First-principles data

[SevenNet-l3i5 (machine-learned potential)] tetragonal PbSi₄C₅ (I-4): VRH shear modulus G = 111.2 GPa, aggregate Young's modulus Y (VRH) = 276.6 GPa, C11 = 301.3 GPa, C12 = 103.9 GPa, C13 = 134.4 GPa, C33 = 271.6 GPa
[DFT-PBEsol] monoclinic Cs₂ClBr (C2/m), +1.6% equibiaxial strain in (001): strain energy = 1.171 meV atom⁻¹, average in-plane stress (σ_xx + σ_yy)/2 (tensile > 0) = 0.339 GPa
[DFT (r2SCAN)] tetragonal Ca₂SO (P4/mmm): enthalpy of formation = -2.6 eV/atom
[DFT-PBE] cubic AlCNi₃ (Pm-3m), -0.75% equibiaxial strain in (001): cell volume per atom = 11 Å3/atom
[DFT-PBE] HfSeTe, sheet, +1% biaxial strain in its plane: strain energy = 1.244 meV atom⁻¹, mean in-plane 2D stress (positive = tensile) = 0.615 N/m
[RPBE] Au4Li (R-3m): cell volume per atom = 18 Å3/atom
[DFT-PBE] ZnSO4 (F-43m), at 3 GPa: unit-cell parameter a = 7.761 Å, density = 2.294 g cm⁻³, average nearest-neighbor distance ⟨d_NN⟩ = 1.537 Å, minimum distance from O to its nearest neighbors = 1.466 Å, distance from oxygen to the furthest atom in its first coordination sphere = 1.466 Å, dilatation ΔV/V = -3.705 %; vs experiment: ZnSO4 (zinkosite, Pnma) at ambient pressure: density 3.883 g/cm³ (298 K)
[optB88-vdW] orthorhombic C (carbon) (Fmmm), uniaxial strain ∥ [100]: -1%: cell volume per atom = 9 Å3/atom; vs experiment: unstrained C (Fmmm): volume 8.74 Å³/atom (diffraction)